DFT results

formula, symmetry, system, theory, result, expt.
Gd2CuTiO6, "P21/m, #11", -, derived from displacements and Berry phases for the dielectric response (r2SCAN+U), mean wavenumber of the polar vibrational modes 160 cm⁻¹, -
MgTlBi, "P4/nmm, #129", -, r2SCAN+rVV10, total magnetic moment per atom 0.00 μB/atom, -
La2ZnGeC6, P-6m2, -, DFT (r2SCAN), density 5.48 g/cm^3; signed distance to the hull of all other phases (positive above) -9 meV per atom; energy of cohesion 6.25 eV/atom; density of states at the Fermi energy 0.18 per eV per atom, -
BaHo2NiO5, Immm, -, DFT (r2SCAN), density 8.34 g/cm^3; signed distance to the hull of all other phases (positive above) 7 meV per atom, -
LaIr4Sn3Sb9, R3, "temperature: 300, bands: hse06, carriers: electrons, doping: 19", perturbation theory (r2SCAN), electronic contribution to the dielectric constant as entered in AMSET 23.8, -
K2Hf3O6(O2), "Pmmn, #59", -, r2SCAN0, volume per atom 17.3 Å³/atom, -
Mn3NbO8, "P1, #1", "gap: HSE06, wavelength: 163, thickness: 500", "r2SCAN with independent particles and HSE06's gap, at long wavelengths", long-wavelength refractive index (IPA) 2.58; long-wavelength birefringence in the independent-particle approximation 0.174, -
TmSb (thulium antimonide), "Fm-3m, #225", -, r2SCAN+rVV10, volume per atom 28.1 Å³/atom, volume 29.65 Å³/atom (diffraction)
CsCl-type rhodium aluminide, -, (221) slab, DFT (PBEsol), γ_surf 2.41 J m⁻², -
Ba2IrH5, "P4/nmm, #129", -, DFT (r2SCAN), E_form -0.67 eV/atom, -
CsAgCuTaTe4, Ama2, temperature: 300, Boltzmann equation in the hybrid HSE06, "directionally averaged HSE06 κL at 300 K 0.23 W/(m·K); HSE06-BTE phonon thermal conductivity at 300 K, minimised over all directions 0.13 W/(m·K); lattice thermal conductivity anisotropy ratio κ_max/κ_min at 300 K (BTE, HSE06) 2.71; average phonon broadening relative to mode frequency at 300 K from the BTE with the HSE06 hybrid functional 5.55 %; wave-like tunneling fraction of κL at 300 K from the Boltzmann transport equation with HSE06 27.38 %", -
CaNiAl4Ge2, R-3m, spin-orbit: if heavy, DFT (r2SCAN), "smallest principal value of the phonon-limited resistivity tensor at 300 K 22.14 μΩ-cm; resistivity anisotropy ρ_max/ρ_min 2.15; phonon-limited resistivity at 77 K from the Ziman formula (r2SCAN, including any spin-orbit correction) 3.33 μΩ-cm; phonon-limited TCR at 300 K (r2SCAN, including any SOC correction) 0.385 % per K; Drude momentum relaxation time of electrons at 300 K in r2SCAN, with any spin-orbit coupling correction included 11.0 fs; Drude plasma energy at the r2SCAN level, with any correction for the spin-orbit interaction 4.06 eV", -
Ga2SiPo, "I-42d, #122", -, hybrid DFT (HSE06), computed band gap 0.91 eV, -
ScGaS3, "P61, #169", -, "r2SCAN, at 300 K with vibrations", vibrationally corrected r²SCAN volume at 300 K 24.07 Å³/atom, -
La3Cu9Zn2, "Immm, #71", -, DFT (r2SCAN), shear elastic modulus 25 GPa; Young's modulus of elasticity 68 GPa, -
Mg2TiB6, "Pbam, #55", (311) slab, DFT (r2SCAN), WF 4.06 eV, -